Simulation summary

Calculations on a neutral O interstitial in Ga$_{2}$Ti$_{6}$O (Fm$\bar{3}$m) (cell size N$_{atoms}$ = 36) with DFT-HSE06 yield a calculated highest occupied to lowest unoccupied eigenvalue gap of 0.000 eV.

Calculations on a neutral Al vacancy defect in Al$_{3}$AuCa$_{3}$Ge$_{2}$ (P31m) (cell size N$_{atoms}$ = 27) with DFT (LDA) yield a D(E) averaged from about 0.4 eV below to about 0.4 eV above E$_{F}$ of 0.283 states/eV per atom.

Calculations on the (100) facet of Ba$_{5}$O$_{4}$ (I4/m) (thickness t = 8.7 Å) with r2SCAN+D3(BJ) yield an electron work function of 2.15 eV.

Calculations on a neutral H interstitial in ScAl5N6 (P-4m2) (48-atom cell, from the pure elements) with DFT-r2SCAN yield a defect formation enthalpy ΔH$_{f}$ of 1.86 eV.

With DFT-HSE06, we obtain for Bi$_{3}$SrBa$_{3}$LiO$_{12}$ (R$\bar{3}$m) a ΔH$_{f}$ of -1.83 eV atom⁻¹.

With r2SCAN+rVV10, we obtain for a neutral Pt antisite on the Pd site in PdPtCo$_{3}$ (R3m) (cell size N$_{atoms}$ = 35) a D(E) averaged from about 0.4 eV below to about 0.4 eV above E$_{F}$ of 0.882 states/eV per atom, a spin polarisation near the Fermi level of -66.97 %, a net spin magnetisation per cell of 44.46 μ_B and a maximum atom-resolved spin moment of 2.102 μ_B.

With optPBE-vdW, we obtain for the (010) surface of BaAgSbSe3 (P21/m) (12.7 Å film) (remark: doubtful: it includes the strain energy of another functional's geometry) a γ$_{surf}$ of 0.53 J/m^2.

Calculations on the (11-20) surface of PdGaO2 (R-3m) (4.4 Å film) with vdW-DF3-opt2 yield a D(E) averaged from about 0.2 eV below to about 0.2 eV above E$_{F}$ of 0.388 states/eV per atom.

With vdW-DF3-opt1, we obtain for a substitutional Si impurity at the Ge site in NiPdGe (P4/nmm) (1 of 8 replaced) a D(E) averaged from about 0.4 eV below to about 0.4 eV above E$_{F}$ of 0.215 states/eV per atom.

Calculations on Be17Zr2 (R-3m) with r2SCAN+rVV10 yield a D(E) averaged from about 0.4 eV below to about 0.4 eV above E$_{F}$ of 0.153 states/eV per atom.

Calculations on HgMnTe$_{2}$ (R$\bar{3}$m) with DFT-r2SCAN yield a D(E) averaged from about 0.2 eV below to about 0.2 eV above E$_{F}$ of 0.309 states/eV per atom, a mean Fermi speed of 7.264 10⁵ m/s, a spin polarisation near the Fermi level of 54.83 % and a maximum atom-resolved spin moment of 3.611 μ_B.

Calculations on Ru$_{6}$CaP$_{4}$ (P$\bar{6}$m2) with DFT-r2SCAN yield a D(E) averaged from about 0.4 eV below to about 0.4 eV above E$_{F}$ of 0.527 states/eV per atom.

Calculations on the (11-20) surface of BaPtZn (P-6m2) (13.2 Å film) with r2SCAN+SOC yield an electron work function of 2.79 eV.

Calculations on a substitutional La impurity at the Y site in InRh$_{2}$Y$_{2}$ (C2/m) (1 of 12 replaced) with DFT-HSE06 yield a substitution energy of 0.32 eV.

With DFT-HSE06, we obtain for a neutral Se antisite on the S site (site 5 of 6) in Zn$_{3}$HgS$_{3}$Se (R3m) (cell size N$_{atoms}$ = 48) an average outward displacement of the defect's nearest neighbors of 0.087 Å and a largest displacement magnitude among host-lattice atoms of 0.102 Å.

Calculations on the (100) facet of ordered Cd$_{0.2}$Zn$_{0.8}$O (I$\bar{4}$) (thickness t = 14.7 Å) with HSE03 yield an E$_{vac}$ − E$_{VBM}$ of 6.62 eV.

Calculations on a (100) film of Ru4Ni3 (about 8 Å thick ({221} on the underlying cubic axes)) with DFT-HSE06 yield an electron work function of 4.63 eV.

With DFT-PBEsol, we obtain for the (10$\bar{1}$0) facet of Al$_{3}$ZnCa$_{3}$Ge$_{2}$ (P$\bar{6}$2m) (thickness t = 18.1 Å) a γ$_{surf}$ of 1.00 J/m^2.

Calculations on Zn$_{2}$Hg$_{2}$S$_{3}$Se (Cm) with DFT-HSE06 yield a calculated VBM–CBM gap of 1.37 eV.

Calculations on the (101) facet of Pt$_{4}$Sc$_{5}$Mg (P4/mmm) (thickness t = 9.8 Å) with DFT-HSE06 yield a calculated VBM–CBM gap of 0.00 eV.

Calculations on the (11$\bar{2}$0) facet of Hf$_{4}$C$_{2}$AsTe (P$\bar{6}$m2) (thickness t = 8.6 Å) with DFT-r2SCAN yield a D(E) averaged from about 0.2 eV below to about 0.2 eV above E$_{F}$ of 0.437 states/eV per atom.

With TM, we obtain for the (110) surface of SnSeTe (C2/m) (11.4 Å film) a D(E) averaged from about 0.2 eV below to about 0.2 eV above E$_{F}$ of 0.335 states/eV per atom.

Calculations on the (101) facet of IrRu$_{2}$Si$_{3}$ (P4/mmm) (thickness t = 5.6 Å) with DFT-r2SCAN (remark: doubtful) yield a D(E) averaged from about 0.2 eV below to about 0.2 eV above E$_{F}$ of 0.404 states/eV per atom.

With BEEF-vdW, we obtain for the (100) facet of InRh$_{2}$U$_{2}$ (P4/mbm) (thickness t = 11.3 Å) a D(E) averaged from about 0.2 eV below to about 0.2 eV above E$_{F}$ of 1.974 states/eV per atom, a spin polarisation near the Fermi level of 63.80 % and a maximum atom-resolved spin moment of 2.519 μ_B.

Calculations on the (11$\bar{2}$0) facet of Al$_{2}$Ga$_{2}$NP$_{3}$ (R3m) (thickness t = 3.7 Å) with DFT (LDA) (remark: doubtful: it includes the strain energy of another functional's geometry) yield a γ$_{surf}$ of 0.60 J/m^2.

Calculations on Hg$_{8}$CdMgS$_{8}$Se$_{2}$ (C2) with M06-2X yield a calculated VBM–CBM gap of 2.88 eV.

Calculations on AgCNS (Pnnm) with DFT-HSE06 yield a lattice parameter a of 7.197 Å, a cell length b of 11.47 Å and a length of lattice vector c of 4.271 Å. When it is measured, a = 7.043, b = 11.219, c = 4.083 Å (diffraction, on the paper's own axes).

With DFT-HSE06, we obtain for a (100) film of InPtRhHf (~8 Å thick, outermost In replaced by Pb) a calculated VBM–CBM gap of 0.00 eV.

With r2SCAN+SOC, we obtain for Mg5Pt6Al (Immm) a D(E) averaged from about 0.4 eV below to about 0.4 eV above E$_{F}$ of 0.208 states/eV per atom.

Calculations on the (100) facet of orthorhombic gadolinium manganite (thickness t = 11.1 Å) with HSE12 (remark: not the ground state) yield a net magnetization of 2.20 μB per atom.

With DFT (LDA), we obtain for a sheet of SnAu2F8 (P-1) (2 layers) an average electron effective mass of 2.38 m_e.

Calculations on InPd$_{4}$Gd (F$\bar{4}$3m) with SevenNet-0 (machine-learned potential) yield an isotropic shear modulus μ (Hill approximation) of 24.87 GPa, a Young's modulus (Voigt–Reuss–Hill average) of 70.05 GPa, a single-crystal elastic constant C11 of 148.2 GPa, a single-crystal elastic constant C12 of 117.3 GPa, a single-crystal elastic constant C44 of 34.24 GPa and a maximum zone-centre phonon frequency ω$_{max}$ of the modelled cell of 245.1 cm-1.